Simulation summary

* NiRh$_{2}$O$_{4}$ (nickel rhodite) (Imma): r2SCANh r²SCANh bandgap E$_{g}$ 2.03 eV, ΔE$_{g}$ (smallest vertical gap minus band gap, r²SCANh) 0.00 eV
* FeNbCl$_{6}$ (C2): r2SCANh r²SCANh bandgap E$_{g}$ 1.36 eV, ΔE$_{g}$ (smallest vertical gap minus band gap, r²SCANh) 0.06 eV
* inverse spinel copper ferrite (Imma): r2SCANh r²SCANh bandgap E$_{g}$ 1.89 eV, ΔE$_{g}$ (smallest vertical gap minus band gap, r²SCANh) 0.01 eV
* La$_{2}$NiMnO$_{6}$ (lanthanum nickel manganite) (P2$_{1}$/c): r2SCANh r²SCANh bandgap E$_{g}$ 2.47 eV, ΔE$_{g}$ (smallest vertical gap minus band gap, r²SCANh) 0.59 eV [expt.: band gap = 1.4 eV]
* VOCl$_{2}$ (vanadium oxydichloride) (Imm2): r2SCANh r²SCANh bandgap E$_{g}$ 2.81 eV, ΔE$_{g}$ (smallest vertical gap minus band gap, r²SCANh) 0.17 eV
* MnO(OH) (manganese oxyhydroxide) (Cm): r2SCANh r²SCANh bandgap E$_{g}$ 2.39 eV, ΔE$_{g}$ (smallest vertical gap minus band gap, r²SCANh) 0.20 eV
* CoCrO3 (R3c): r2SCANh r²SCANh bandgap E$_{g}$ 2.32 eV
* orthorhombic perovskite lanthanum chromite: r2SCANh r²SCANh bandgap E$_{g}$ 3.85 eV, ΔE$_{g}$ (smallest vertical gap minus band gap, r²SCANh) 0.03 eV [expt.: band gap = 3.21 eV (powder)]
* cubic perovskite thallium manganese chloride: r2SCANh r²SCANh bandgap E$_{g}$ 4.71 eV, ΔE$_{g}$ (smallest vertical gap minus band gap, r²SCANh) 0.16 eV
* MnTi2O4 (I41/a): r2SCANh r²SCANh bandgap E$_{g}$ 0.96 eV, ΔE$_{g}$ (smallest vertical gap minus band gap, r²SCANh) 0.14 eV
* ilmenite-type CoMnO$_{3}$: r2SCANh r²SCANh bandgap E$_{g}$ 1.76 eV, ΔE$_{g}$ (smallest vertical gap minus band gap, r²SCANh) 0.03 eV
* manganese aluminate spinel (Fd$\bar{3}$m): r2SCANh r²SCANh bandgap E$_{g}$ 4.26 eV, ΔE$_{g}$ (smallest vertical gap minus band gap, r²SCANh) 0.00 eV